ordered Hf0.5Ti2.5Sn2 (space group P4/m), (001) plane strained biaxially by -0.75% by GGA-PBEsol => calculated Eg 0.00 eV
CaTaO2 (space group C2/m) by TASK => mean density of states in a window of roughly ±0.4 eV centred on EF 0.221 states/eV per atom
Mn2Co3Sn (space group P-3m1), with the lattice vectors of Mn2Co3Ge by r²SCAN => net magnetization 1.50 μB per atom
Ni2CoGaO6 (space group R3), (0001) plane strained biaxially by +2% by MACE-MPA-0 (machine-learned potential) => cell volume per atom 9.8 Å^3/atom
Ni3As2O8 (space group P-1) by r²SCAN => cell volume per atom 11.7 Å^3/atom [lab value: Ni3As2O8 (Cmce): volume 10.51 Å³/atom (diffraction)]
Ta4NbC5 (space group I4/m) by GGA-PBEsol => cell volume per atom 11.0 Å^3/atom
YNiCuZn (space group R3m), -1% axial strain in the [11-20] direction by GGA-PBEsol => mean density of states in a window of roughly ±0.2 eV centred on EF 0.560 states/eV per atom, mean Fermi velocity ⟨vF⟩ 5.182 10⁵ m/s, strain energy 0.627 meV per atom, σ_uniaxial (tensile > 0) -1.242 GPa
Ni7Sn (space group P-6m2), (0001) plane strained biaxially by -1.2% by SevenNet-0 (machine-learned potential) => cell volume per atom 11.6 Å^3/atom
C10H8ClNO2S (space group P-1) by HISS => calculated Eg 5.31 eV
Co2CuIn2 (space group I4/mmm) by PET-OMat-S (machine-learned potential) => cell volume per atom 15.3 Å^3/atom
C18H10Cl2O2Se2 (space group P-1) by MACE-MPA-0+D3(BJ) (machine-learned potential) => softest optical mode frequency at q = 0 (negative if unstable) 47.93 cm-1
NbSTe (space group Cm), at 1.5 GPa by HSE => calculated Eg 0.00 eV
Pd8Cd (space group I4/mmm) by MACE-MPA-0 (machine-learned potential) => C44 72.33 GPa, ν (Hill average) 0.350, longitudinal wave speed cL in a polycrystal 4.197 km/s, shear sound speed (polycrystalline) 2.014 km/s, Debye temperature ΘD from the average sound velocity 267.9 K
lithium orthovanadate (Li3VO4) (space group P2/c), uniaxial [010] strain of -3%, laterally clamped by HSE => calculated smallest valence-to-conduction band gap at the same k-point 3.928 eV, strain energy 5.334 meV per atom, σ_uniaxial (tensile > 0) -6.517 GPa [lab value: unstrained Li3VO4 (Pmn21): optical gap 3.87 eV (single crystal, UV-visible transmission edge)]
Co2Ag2Cu3 (space group R3m) by EAM (force field) => VRH shear modulus G 36.46 GPa, VRH-averaged elastic modulus E 99.96 GPa, C11 187.3 GPa, C12 100.9 GPa, C13 90.42 GPa, C33 225.0 GPa
face-centered cubic tantalum by r²SCAN => mean density of states in a window of roughly ±0.2 eV centred on EF 1.104 states/eV per atom, mean Fermi velocity ⟨vF⟩ 5.867 10⁵ m/s, total energy with respect to the Cccm structure 146.1 meV per atom